Computed values

[HSE06+D3(BJ)] 4Hb-S2Ta (remark: without LO-TO splitting): top optical phonon = 417 cm-1; vs experiment: S2Ta (2H, P63/mmc): highest zone-centre phonon 404 cm⁻¹ (single crystal, 300 K, Raman spectroscopy)
[r²SCAN] PdSi2 (space group I4/mcm) (remark: without LO-TO splitting): top optical phonon = 379 cm-1
[PET-OMat-S (machine-learned potential)] In3Ta (space group I4/mmm) (remark: without LO-TO splitting): top optical phonon = 157 cm-1
[HSE] Br2FHRb4 (space group P2/m) (remark: without LO-TO splitting): top optical phonon = 536 cm-1
[B3LYP] Ga4AsPSb2 (space group I-4), +1.5% uniaxial strain along [100] (remark: without LO-TO splitting): top optical phonon = 318 cm-1
[r²SCAN] SZr2 (space group P-3m1) (remark: without LO-TO splitting): top optical phonon = 357 cm-1
[HSE] L12 NiPt3 (remark: doubtful: the run may have ended in a false, metastable or unconverged electronic or spin state; without LO-TO splitting): top optical phonon = 201 cm-1
[GGA-PBEsol] Sc2SeTe (space group R-3m) (remark: without LO-TO splitting): top optical phonon = 257 cm-1
[r²SCAN] C2GeSi7 (space group R3m) (remark: without LO-TO splitting): top optical phonon = 749 cm-1
[PET-OMat-S+D3(BJ) (machine-learned potential)] CuGaSeTe (space group I212121), (100)-plane biaxial strain: +2.4% (remark: without LO-TO splitting): top optical phonon = 219 cm-1
[HSE] SrAuBi (space group P-6m2) (remark: without LO-TO splitting): top optical phonon = 126 cm-1
[rVV10] BN (space group Fmm2), +2.25% [001]/[100] shear strain (remark: without LO-TO splitting): top optical phonon = 1340 cm-1; vs experiment: unstrained BN (hexagonal, AA' stacking, P63/mmc): highest zone-centre phonon 1366 cm⁻¹ (Raman spectroscopy)
[PET-OMat-S+D3(BJ) (machine-learned potential)] In2O6SnZn (space group R-3) (remark: without LO-TO splitting): top optical phonon = 626 cm-1
[r²SCAN] GaNV2 (space group R-3m) (remark: without LO-TO splitting): top optical phonon = 646 cm-1
[r2SCAN+rVV10] Sn2OF2 (space group C2/m) (remark: without LO-TO splitting): top optical phonon = 638 cm-1
[HSEsol] TaRu3Ge2 (space group P4/mmm), +1.6% uniaxial strain along [001] (remark: without LO-TO splitting): top optical phonon = 261 cm-1
[AM05] BaSrZn (space group F-43m) (remark: without LO-TO splitting): top optical phonon = 98 cm-1
[LDA] B2NP (space group R3m) (remark: without LO-TO splitting): top optical phonon = 1008 cm-1
[rev-vdW-DF2] PdSbSr (space group P-6m2) (remark: without LO-TO splitting): top optical phonon = 188 cm-1
[GGA-PBEsol] CdHgS8Zn6 (space group P3m1) (remark: without LO-TO splitting): top optical phonon = 343 cm-1
[r²SCAN] Hf3Sb4ScTi4 (space group I4mm) (remark: without LO-TO splitting): top optical phonon = 314 cm-1
[rVV10] FGaS (space group R3m), external pressure of 2 GPa (remark: without LO-TO splitting): top optical phonon = 594 cm-1
[GGA-PBEsol] Au4GaSc2Zn (space group P4/mmm) (remark: without LO-TO splitting): top optical phonon = 227 cm-1
[r²SCAN] AuC2Rb (space group P4/mmm), uniaxial ε_[001] = -4.5%, ε_⊥ = 0 (remark: without LO-TO splitting): top optical phonon = 2206 cm-1; vs experiment: unstrained AuC2Rb (P4/mmm): highest zone-centre phonon 1991 cm⁻¹ (powder, Raman)
[SevenNet-l3i5 (machine-learned potential)] AlCo2Fe (space group Fm-3m), uniaxial ε_[001] = -3.6%, ε_⊥ = 0 (remark: without LO-TO splitting): top optical phonon = 301 cm-1
[GFN1-xTB (tight binding)] Be3MgSeTe3 (space group R3m) (remark: without LO-TO splitting): top optical phonon = 645 cm-1
[MACE-MPA-0 (machine-learned potential)] Co3Ga4Ti (space group P4/mmm) (remark: without LO-TO splitting): top optical phonon = 240 cm-1
[r²SCAN] AgAlSe2 (space group P3m1) (remark: without LO-TO splitting): top optical phonon = 362 cm-1
[MACE-MPA-0 (machine-learned potential)] ε-Cu3Sn (space group Pmmn), +4.5% shear strain between [010] and [100] (remark: without LO-TO splitting): top optical phonon = 198 cm-1
[vdW-DF-cx] SSc2 (space group P-3m1) (remark: without LO-TO splitting): top optical phonon = 346 cm-1
[GGA-PBEsol] Be2HgS4Zn (space group P-42m), (001)-plane biaxial strain: -0.5% (remark: without LO-TO splitting): top optical phonon = 544 cm-1
[MACE-MPA-0 (machine-learned potential)] Ga2ScZn4Zr (space group P-6m2) (remark: without LO-TO splitting): top optical phonon = 219 cm-1